Calculated properties

Task: estimate the r2SCAN meta-GGA result for Cs2SrFeO6 [Fm-3m] (remark: not the ground state).
Answer: volume 16.8 Å³/atom

Q: What does DFT-LDA give for MgZn2Se3 [P3m1]?
A: The hole mass (harmonic mean over directions) is 0.273 m_e, the shear modulus (Hill average) is 23.51 GPa, the Young's modulus (Hill average) is 62.86 GPa, the elastic constant C11 is 102.9 GPa and the elastic constant C12 is 47.14 GPa.

Task: estimate the r2SCAN+D3(BJ) result for Mg3CdSSeTe2 [Cm] (at 4 GPa).
Answer: mean electronic relative permittivity 5.079 and long-wavelength refractive index (mean over directions) 2.254

Q: What does GGA-PBEsol give for CdSiO3 [Ibam, no. 72] (in the ZnSiO3 lattice)?
A: The lowest optical phonon at the zone centre (negative if imaginary) is -47.62 cm⁻¹, the mean electronic relative permittivity is 3.182 and the long-wavelength refractive index (mean over directions) is 1.784.
When unstrained CdSiO3 (orthorhombic) is measured, the refractive index is 1.739 (at 589 nm).

Task: estimate the GGA-PBEsol result for Nb10SnPb [C2/m] (-0.75% uniaxial strain along [100]) (remark: without LO-TO splitting).
Answer: highest zone-center phonon 248 cm-1

Q: What does HSE12 give for Cs2Sr2PBi [P4mm] (+3% biaxial strain in the (100) plane)?
A: The calculated band gap is 1.47 eV.

Q: What does HSE06 hybrid DFT give for rhombohedral Bi [R-3m] (+1.6% biaxial strain in the (11-20) plane)?
A: The volume is 36.8 Å³/atom.
Experiment gives unstrained Bi (R-3m) a volume of 35.38 Å³/atom (diffraction).

Q: What does HSE06 hybrid DFT give for Zr3RhAl3Sn2 [P-62m, no. 189]?
A: The calculated band gap is 0.00 eV.

Q: What does r2SCAN meta-GGA give for CoAl [P213, no. 198] (remark: doubtful: the gap is so narrow that the bands may be crossed or inverted)?
A: The calculated smallest direct gap is 0.064 eV.

Q: What does SevenNet-0 (machine-learned potential) give for SrYIn4 [I-4m2, no. 119] (remark: without LO-TO splitting)?
A: The highest zone-center phonon is 164 cm-1.

Task: estimate the GGA-PBEsol result for LaZn2P2 [I4/mmm] (on the lattice of LaCu2P2).
Answer: resistivity times mean free path, ρλ (along c) 7.483 10⁻¹⁶ Ω m²

Task: estimate the HSE06 hybrid DFT result for Hf6Mo3TlIn2 [Cmmm].
Answer: density of states within about 0.4 eV of the Fermi level 0.390 states/eV per atom and energy of mixing from Hf2MoIn and Hf2MoTl in the P4/mmm structure 0.686 meV/atom